Simulation summary

Within DFT-r2SCAN, CaYIrRh3 (space group R3m) is found to have a volume of 17.6 Å³ per atom.

Within DFT (LDA), rhombohedral Ir3Au (space group R-3m) is found to have a volume of 14.5 Å³ per atom.

monoclinic Sb2SSeTe (space group P2_1/m) (+2% biaxial strain parallel to (010)) was studied in r2SCAN+D3(BJ), where its volume equals 29.9 Å³ per atom.

triclinic ZrMoS2SeTe (space group P1) was studied in rVV10 (remark: doubtful: it relaxed to a cell whose proportions differ from the given one's by over 8%), where its volume equals 22.9 Å³ per atom.

Ag2O3 (space group Fdd2) was studied in DFT-PBEsol, where its volume equals 12.4 Å³ per atom. As measured, Ag2O3 (Fdd2) has a volume of 12.36 Å³/atom (diffraction).

monoclinic Cs2BaCaZnSe4 (space group Cm) (+1% biaxial strain parallel to (010)) was studied in DFT-r2SCAN, where its volume equals 37.2 Å³ per atom.

triclinic NbS2F2 (space group P-1) (P = 4 GPa) was studied in rev-vdW-DF2, where its volume equals 15.4 Å³ per atom.

hexagonal ordered Si0.5Sn0.5 (space group P6_3mc) (-1.5% biaxial strain parallel to (0001)) was studied in DFT-HSE06, where its volume equals 26.4 Å³ per atom.

tetragonal VTaNbC3 (space group P4mm) was studied in SOGGA, where its volume equals 10.3 Å³ per atom.

orthorhombic InB4N5 (space group Imm2) was studied in DFT-r2SCAN, where its volume equals 7.4 Å³ per atom.

Rh3Al2In (space group P4/mmm) was studied in DFT-r2SCAN, where its volume equals 14.3 Å³ per atom.

rhombohedral ordered GaAs0.5Sb0.5 (space group R-3m) was studied in PET-OMAD-S (machine-learned potential), where its volume equals 20.9 Å³ per atom.